Simulation summary

C14H4Se12 (P21, No. 4) was studied in rev-vdW-DF2 (remark: doubtful: it includes the strain energy of another functional's geometry), where its enthalpy of formation equals 0.52 eV atom⁻¹. Cu4Ti3 (I4/mmm, No. 139) was studied in SCAN, where its mean density of states in a window of roughly ±0.2 eV centred on EF equals 0.383 states/eV per atom, its spin polarization around the Fermi energy equals -7.45 % and its largest on-site spin moment equals 0.394 μB. Experiment gives it an ordered moment of 0.17 μB (single crystal, for Ti, 5 K, single-crystal neutron diffraction). CoPd2Sc (P4/mmm, No. 123) was studied in MS2, where its net spin moment equals 0.43 Bohr magnetons per atom. AlFeBi2O6 (P4/mmm, No. 123) was studied in PBEsol+SOC, where its net spin moment equals 0.15 Bohr magnetons per atom. CoCsC4O4 (I-4, No. 82) (under biaxial strain of -1.5% in the (001) plane) was studied in r²SCAN, where its calculated electronic band gap equals 4.01 eV. InLi2BS4 (Ama2, No. 40) was studied in PET-MAD-S 1.6 (machine-learned potential), where its volume per atom equals 18.9 Å^3/atom. RuCuAl3 (I4mm) was studied in PET-OMat-S (machine-learned potential) (remark: without LO-TO splitting), where its maximum zone-center phonon frequency (no LO-TO splitting) equals 408 cm^-1. Within M06-SX, Al3Ga5Te3Se5 (P3m1, No. 156) (1 GPa) is found to have a calculated Eg (direct) of 1.540 eV. C10H24P2O4 (C2/m) (at 2 GPa) was studied in mBEEF, where its effective mass of electrons equals 2.73 m_0. Zn2TlCsP2 (P-3m1, No. 164) was studied in r²SCAN, where its bulk modulus K equals 43 GPa. ZnCoTaSc (P4mm, No. 99) was studied in MACE-MPA-0 (machine-learned potential) (remark: without LO-TO splitting), where its maximum zone-center phonon frequency (no LO-TO splitting) equals 173 cm^-1. Ga3ZnCo4 (P4/mmm, No. 123) was studied in r²SCAN, where its c33 equals 292.2 GPa, its c44 equals 131.6 GPa, its Poisson's ratio (Hill) equals 0.278, its polycrystalline P-wave velocity equals 6.018 km/s, its polycrystalline shear wave velocity equals 3.337 km/s and its Debye temperature from elastic constants equals 490.8 K. Within PBEsol+SOC, SbPSe (P4/nmm) is found to have a mean density of states in a window of roughly ±0.2 eV centred on EF of 0.456 states/eV per atom. ZrGaAl2 (P4/mmm) was studied in vdW-DF2, where its c13 equals 58.32 GPa, its c33 equals 108.9 GPa, its c44 equals 39.36 GPa, its Poisson's ratio (Hill) equals 0.301, its polycrystalline P-wave velocity equals 5.153 km/s and its polycrystalline shear wave velocity equals 2.751 km/s. Rb2Sb2TeSe3 (P1, No. 1) was studied in MACE-MPA-0 (machine-learned potential), where its enthalpy of formation equals -0.67 eV atom⁻¹. Nb4O5 (P42/nmc) (+2.4% biaxial strain in the (100) plane) was studied in GGA-PBEsol, where its volume per atom equals 11.9 Å^3/atom. When unstrained Nb4O5 (P42/nmc) is measured, the volume is 11.83 Å³/atom (diffraction).